Calculated properties

Ga2In3N4As in Imm2, #44 | MACE-MPA-0 (machine-learned potential) | cell volume per atom: 16.1 Å³/atom
cubic perovskite PbZrO3 | LDA | cell volume per atom: 13.9 Å³/atom [experiment: PbZrO3 (Pbam): volume 14.27 Å³/atom (100 K, diffraction)]
Hg2SbI in P3m1, #156 | SevenNet-0 (machine-learned potential) | cell volume per atom: 34.1 Å³/atom
Hg4SeSTe2 in P4/mmm | r2SCAN | cell volume per atom: 25.5 Å³/atom
TaW2 in I4/mmm, #139 | revPBE | cell volume per atom: 16.9 Å³/atom
ordered Ta0.25Nb0.75S2 in Cmmm, #65 | r2SCAN | cell volume per atom: 20.4 Å³/atom
BaSrZr2O6 in R3m | PBE | cell volume per atom: 14.8 Å³/atom
CoCuGeSi in Pmc21, #26, +2.4% uniaxial strain along [010] | PBEsol | cell volume per atom: 13.0 Å³/atom
Ca6AuIn in C2/m, #12 | PET-OMAD-S (machine-learned potential) | cell volume per atom: 32.7 Å³/atom
TlInSe2 in I4/mcm, #140 | LDA | cell volume per atom: 25.8 Å³/atom [experiment: volume 27.77 Å³/atom (diffraction)]
AgIn3 in Cmmm, #65 | SevenNet-l3i5 (machine-learned potential) (remark: doubtful: it relaxed to a cell whose proportions differ from the given one's by over 8%) | cell volume per atom: 25.1 Å³/atom
ScAlNb2O8 in C222, #21 | r2SCAN | cell volume per atom: 12.3 Å³/atom
HfZrO4 in Cmmm, +1% uniaxial strain along [001] | PBE | cell volume per atom: 12.9 Å³/atom
Ti3Co3Ge2Si in P-6, #174 | PBEsol | cell volume per atom: 13.0 Å³/atom
β-GaS in P63/mmc | LDA | cell volume per atom: 20.7 Å³/atom [experiment: volume 21.57 Å³/atom (diffraction)]
MnZn in Pm-3m, #221 | PBEsol (remark: not the ground state) | cell volume per atom: 13.1 Å³/atom [experiment: volume 14.47 Å³/atom (diffraction)]
Bi2Se in P-3m1, #164 | GFN1-xTB (tight binding) (remark: doubtful: it relaxed to a cell whose proportions differ from the given one's by over 8%) | cell volume per atom: 28.5 Å³/atom
Zn2PI in R3m, #160, at 0.5 GPa | PBEsol | cell volume per atom: 24.7 Å³/atom
SnC in P63/mmc | r2SCAN+D3(BJ) | cell volume per atom: 22.8 Å³/atom
ordered Ta0.5Nb0.5Bi in Imm2, #44 | PET-OMat-S (machine-learned potential) | cell volume per atom: 23.4 Å³/atom
ordered Sn0.5Ge0.5O2 in Cmmm, #65, +2.4% uniaxial strain along [010] | PET-OMat-S (machine-learned potential) | cell volume per atom: 11.4 Å³/atom
CaMoO2S in P4/mmm, #123 | PBEsol | cell volume per atom: 14.9 Å³/atom
Zr2GeO6 in I4/mmm | r2SCAN | cell volume per atom: 10.4 Å³/atom
HfVO4 in Cmmm, #65, +2.25% uniaxial strain along [001] | PBEsol | cell volume per atom: 11.1 Å³/atom